First-principles data

According to DFT-PBEsol, RuAg2O2F4 [No. 12] has an index of refraction at 193 nm of 1.462, a 193 nm extinction coefficient of 0.662 and a strong-absorption onset (α = 10 μm⁻¹) of 0.872 eV.
According to PET-OMat-S (machine-learned potential), rock-salt TlCl [Fm-3m] (+1% biaxial strain in the (110) plane) has a minimum optical phonon frequency ω_min at the Γ point (imaginary modes negative) of 52.86 cm-1.
At the PET-OMat-S (machine-learned potential) level, Sr2RuFeO6 [No. 12] (+0.5% strain applied along the [100] axis) shows a mean atomic volume of 12.4 Å3/atom.
According to DFT-PBEsol, In3AlP2Sb2 [No. 156] (+1% biaxial strain parallel to (10-10)) has an energy relative to the unstrained structure of 1.660 meV/atom and an average in-plane normal stress (+ tensile, − compressive) of 0.984 GPa.
According to GW (G0W0@r2SCAN), CsInCdCl6 [No. 149] has a calculated band gap of 6.40 eV.
According to WC, Ba2SrHf3O9 [No. 65] has a calculated E_g (direct) of 3.887 eV.
According to HSE06+D3, C10H10Br2O2 [No. 9] (at 2 GPa) has a lattice parameter a of 5.122 angstrom, a lattice parameter b of 17.55 angstrom, a c lattice constant of 10.92 angstrom, a theoretical density of 2.249 g cm⁻³, an average distance from each atom to its closest neighbor of 1.216 angstrom and a shortest C nearest-neighbour distance of 1.083 angstrom. As measured, C10H10Br2O2 (Cc) has a = 5.451, b = 18.595, c = 11.426 Å (single crystal, 295 K, single-crystal diffraction, on the paper's own axes).
At the rSCAN level, RuAg3Co2 [No. 156] shows a magnetic moment of 0.87 Bohr magnetons per atom.
According to PET-OMAD-S (machine-learned potential), SrPb2SnTe3S [No. 6] (-2% strain applied along the [100] axis) has an energy relative to the unstrained structure of 1.270 meV/atom and a uniaxial stress σ (positive in tension) of -0.641 GPa.
According to DFT-r2SCAN, full-Heusler ZrCo2Ga [No. 225] has a bulk modulus K of 171 GPa.
At the DFT-PBEsol level, NbCu7 [No. 225] shows a theoretical density of 9.022 g cm⁻³, an average distance from each atom to its closest neighbor of 2.596 angstrom, a lattice parameter a of 7.343 angstrom and an average nearest-neighbor distance at the 12-coordinate Cu site of 2.596 angstrom.
According to DFT-PBEsol, KCrF6 [No. 148] (parallel magnetic moments) has a mean atomic volume of 14.3 Å3/atom.
At the DFT-HSE06 level, In3Ag2Co2Sb3 [P3m1] (at 8 GPa) shows a mean atomic volume of 19.5 Å3/atom.
At the PET-OMat-S (machine-learned potential) level, TlGeTe3 [No. 11] (remark: without LO-TO splitting) shows a maximum zone-center phonon frequency (no LO-TO splitting) of 124 cm-1.
At the DFT-r2SCAN level, MnFeRhGe [No. 216] (remark: without LO-TO splitting) shows a maximum zone-center phonon frequency (no LO-TO splitting) of 259 cm-1.
According to MACE-MPA-0 (machine-learned potential), CoPtAl6 [P-6m2] has a mean atomic volume of 14.9 Å3/atom.
According to DFT (LDA), KTlGe2H6 [No. 6] (remark: doubtful) has a m_e* of 0.32 m0.
According to PET-OMAD-S (machine-learned potential), La2RhPt3Ge4 [No. 115] has a mean atomic volume of 18.8 Å3/atom.
According to PET-OMat-S (machine-learned potential), RuPt4NiGe4 [No. 38] has a Voigt–Reuss–Hill shear modulus of 50.10 GPa, a VRH Young's modulus of 136.1 GPa, a Voigt-Reuss-Hill Poisson ratio ν_VRH of 0.358, a polycrystalline longitudinal sound velocity of 4.191 km/s, a transverse sound velocity v_t of the polycrystalline aggregate of 1.968 km/s and a Debye characteristic temperature from elastic data of 262.8 K.
According to SevenNet-0 (machine-learned potential), Li2PbF6 [No. 162] has an elastic stiffness constant C44 of 28.02 GPa, a Voigt-Reuss-Hill Poisson ratio ν_VRH of 0.252, a polycrystalline longitudinal sound velocity of 3.786 km/s, a transverse sound velocity v_t of the polycrystalline aggregate of 2.179 km/s and a Debye characteristic temperature from elastic data of 314.2 K.
According to PET-OMat-S (machine-learned potential), Hf3FeCo2 [No. 164] has a mean atomic volume of 15.7 Å3/atom.
According to DFT-r2SCAN, MgZn4O5 [No. 71] (+1% biaxial strain parallel to (001)) has a distance from Zn to its farthest first-shell neighbor of 2.152 angstrom and a strain component in the direction normal to (001) of -0.756 %.
According to DFT-r2SCAN, TiTaMn4 [No. 164] has an average DOS within approximately ±0.4 eV of the Fermi level of 0.844 states/eV per atom, a spin polarisation near the Fermi level of 30.74 % and a maximum atom-resolved spin moment of 1.692 Bohr magnetons.
According to DFT-HSE06, cubic TiS2 [No. 227] (-0.8% strain applied along the [001] axis) has a calculated band gap of 0.23 eV. Measurements on unstrained TiS2 (1T, P-3m1) find a band gap of 0.17 eV.